When Cs2Ba3P4O14 [P2_12_12_1] is calculated with revPBE, the volume is 19.3 Å³ per atom. As measured, it has a volume of 17.60 Å³/atom (296 K, diffraction).
We ran r²SCAN on In4(P2S6)3 [P21/c] and found that its volume is 23.7 Å³ per atom. As measured, it has a volume of 22.39 Å³/atom (diffraction).